Computed values

1. Pb(OH)Cl in Pnma: HSE06 theoretical smallest direct gap 4.51 eV
2. RbBi2F7 in Cmm2: PBE0 theoretical smallest direct gap 6.36 eV, volumetric mass density 5.65 g/cm3
3. TaRbOCl₄ in P4: r²SCANh theoretical smallest direct gap 4.41 eV, theoretical E_gap with SO coupling 4.13 eV, volumetric mass density 3.72 g/cm3
4. sodium stannate in C2/m: r2SCAN theoretical smallest direct gap 3.54 eV [measured: Na2SnO3 (C2/c): band gap 4.2 eV (powder, diffuse reflectance at room temperature)]
5. TmOBr in R3̄m: HSE06 (remark: 4f levels left out) theoretical smallest direct gap 5.22 eV
6. ScOF in Imma: HSE06 theoretical smallest direct gap 5.99 eV, volumetric mass density 3.15 g/cm3, energy relative to competing phases 115 meV atom⁻¹
7. Na2LiScH6 in R3: HSE06 theoretical smallest direct gap 4.16 eV
8. VO(PO4) in C2/m: r²SCAN+rVV10 theoretical smallest direct gap 2.22 eV
9. bromine trichloride in P2₁: HSE06+D3 theoretical smallest direct gap 3.34 eV, volumetric mass density 2.81 g/cm3, energy relative to competing phases 154 meV atom⁻¹
10. PbLa2Se4 in I-42d: r²SCAN+rVV10 theoretical smallest direct gap 2.20 eV [measured: PbLa2Se4 (I-43d): band gap 1.26 eV (p-type)]
11. Ca₂Cs₃Br₇ in I4/mmm: HSE06 theoretical smallest direct gap 5.82 eV
12. ordered Ge₀.₅Si₀.₅As in P6₃/mmc: HSE06 theoretical smallest direct gap 1.38 eV
13. ZrC₂N₄ in C2/m: HSE06 theoretical smallest direct gap 3.09 eV
14. PtHgS₂ in P2₁/c: HSE06 theoretical smallest direct gap 2.32 eV, volumetric mass density 8.95 g/cm3, energy relative to competing phases 28 meV atom⁻¹
15. BaSnP₂O₈ in C2/m: HSE06 theoretical smallest direct gap 6.11 eV [measured: optical gap 3.65 eV (UV absorption edge, UV-Vis absorption)]
16. vanadium pentoxide in Cmm2: HSE06 theoretical smallest direct gap 3.41 eV [measured: V2O5 (Pmmn): smallest direct gap 2.3 eV (powder, diffuse reflectance)]
17. In₂ZnCl₄ in Pnma: HSE06 theoretical smallest direct gap 4.11 eV
18. NbCuTl₂Se₄ in C2: HSE06 theoretical smallest direct gap 2.38 eV, volumetric mass density 6.15 g/cm3, energy relative to competing phases 18 meV atom⁻¹
19. rhombohedral Sn₂K₂O₃: HSE06 theoretical smallest direct gap 1.73 eV
20. potassium magnesium hydride in Pm3̄m: HSE06 theoretical smallest direct gap 5.82 eV, volumetric mass density 1.72 g/cm3, energy relative to competing phases -14 meV atom⁻¹
21. AsOBr in P21: HSE06 theoretical smallest direct gap 4.36 eV
22. yttrium oxyfluoride in P3̄m1: HSE06 theoretical smallest direct gap 6.76 eV [measured: YOF (R-3m): band gap 7.2 eV (powder)]
23. BiLiTe₂ in Fdd2: HSE06 theoretical smallest direct gap 1.11 eV
24. LiSbTe₂ in R3̄m: HSE06 theoretical smallest direct gap 1.19 eV
25. orthorhombic magnesium silicon nitride in Pna2₁: HSE06 theoretical smallest direct gap 5.98 eV [measured: MgSiN2 (Pna21): smallest direct gap 6.35 eV (film, optical transmittance)]
26. MoLi₂F₅ in C2/m: r²SCAN+U theoretical smallest direct gap 4.61 eV
27. FeBa₂IO₆ in Fm3̄m: HSE06 theoretical smallest direct gap 1.92 eV
28. ZnGe₂Se₃ in R3m: HSE06 theoretical smallest direct gap 1.62 eV
29. Na2GaAlSi2 in P-6m2: HSE06 theoretical smallest direct gap 1.07 eV
30. double perovskite MgBa₂TeO₆: HSE06 theoretical smallest direct gap 4.11 eV, theoretical E_gap with SO coupling 4.11 eV, volumetric mass density 6.48 g/cm3, energy relative to competing phases -63 meV atom⁻¹
31. PdCs₂I₄ in Immm: HSE06 theoretical smallest direct gap 2.52 eV
32. Ge₂TeI₂ in R3̄m: HSE06 theoretical smallest direct gap 1.68 eV